According to PET-OMat-S (machine-learned potential), a nanosheet of WMo₂S₆ (both in-plane lattice constants changed by +1.5%) has an energy relative to the unstrained structure of 6.150 meV per atom and a mean normal membrane stress (tension positive) of 2.205 N/m.

According to r2SCAN, Ir7Sn (Fm-3m) has a density ρ of 20.57 g/cm³, a mean nearest-neighbor separation of 2.754 Å, a lattice parameter along the a axis of 7.790 Å and an average distance from the Sn site to its 12 nearest neighbors of 2.754 Å.

At the HSE06 level, Hf₃SnO₈ (P4̄m2) shows a calculated band-gap energy of 4.2 eV.

At the vdW-DF3-opt2 level, LaBi₃Mo₄N₁₂ (C2) shows a formation enthalpy of -0.3 eV atom⁻¹.

According to MACE-MPA-0 (machine-learned potential), Rh₃Ni (R3̄m) has a second-order elastic constant C44 of 113.5 GPa, a νH of 0.288, a polycrystalline longitudinal elastic wave velocity vl of 6.155 km s⁻¹, a transverse acoustic velocity vT in polycrystalline form of 3.359 km s⁻¹ and a θD^el of 468.1 K.

At the SevenNet-0 (machine-learned potential) level, Au₃Mg (I4/mmm) shows a second-order elastic constant C44 of 9.73 GPa, a νH of 0.461, a polycrystalline longitudinal elastic wave velocity vl of 2.909 km s⁻¹, a transverse acoustic velocity vT in polycrystalline form of 0.783 km s⁻¹ and a θD^el of 101.7 K.

At the AM05 level, Cu₄Al₃ (C2/m) (remark: doubtful: it includes the strain energy of another functional's geometry) shows an energy per atom referenced to the Immm structure of 15.77 meV per atom.

In experiments on C14H16Cl2N2O6 (P-1), a = 4.966, b = 7.477, c = 11.845 Å (single crystal, 180 K, single-crystal X-ray diffraction, on the paper's own axes). According to r2SCAN+D3(BJ), C₁₄H₁₆Cl₂N₂O₆ (P1̄) (at 4 GPa) has a lattice parameter along the a axis of 4.706 Å, a unit-cell edge length b of 6.559 Å, a unit-cell parameter c of 11.42 Å, a density ρ of 1.978 g/cm³, a mean nearest-neighbor separation of 1.161 Å and a shortest N–X distance (X in the first shell) of 1.017 Å.